First-principles data

GGA-PBEsol run on rutile GeO2 (P4_2/mnm) finished: average high-frequency dielectric constant = 4.381, static refractive index n(0) averaged over directions = 2.093; vs experiment: electronic permittivity = 4.4 (along c), refractive index = 2.05 (tetragonal, rutile)
SCAN run on rock-salt HfN, under biaxial strain of +1.2% in the (111) plane finished: average DOS within approximately ±0.2 eV of the Fermi level = 0.294 states/eV per atom, Fermi velocity averaged over the Fermi surface = 11.08 10⁵ m/s
r²SCAN run on rhombohedral YZn (R-3m) finished: longitudinal wave velocity of the polycrystalline aggregate = 4.162 km s⁻¹, aggregate shear-wave velocity V_S = 2.201 km s⁻¹, Debye characteristic temperature from elastic data = 250.0 K; vs experiment: YZn (Pm-3m): Debye temperature = 306.8 K (single crystal, from elastic constants, single-crystal elastic constants)
GGA-PBE run on orthorhombic TiNbGe2Si2 (F222) finished: average DOS within approximately ±0.2 eV of the Fermi level = 0.276 states/eV per atom
PBE0@PBE run on c-BP finished: theoretical E_g^dir = 5.029 eV; vs experiment: BP (F-43m): smallest direct gap = 4.25 eV (film, photo- and electroreflectance)
r²SCAN run on cubic SbK3 (Fm-3m) finished: unit-cell parameter a = 8.459 Å, theoretical density = 2.624 g cm⁻³, average nearest-neighbor distance = 3.663 Å; vs experiment: a = 8.493 Å (cubic, BiF3 type), density = 2.59 g/cm³ (cubic, BiF3 type, X-ray density)
GGA-PBEsol run on rhombohedral HfTiCN (R3m) finished: average DOS within approximately ±0.2 eV of the Fermi level = 0.286 states/eV per atom
GGA-PBEsol run on tetragonal Ba2VNbO6 (P4/mmm), -1.5% uniaxial strain parallel to [001] (remark: doubtful) finished: maximum site-projected spin moment = 1.313 Bohr magnetons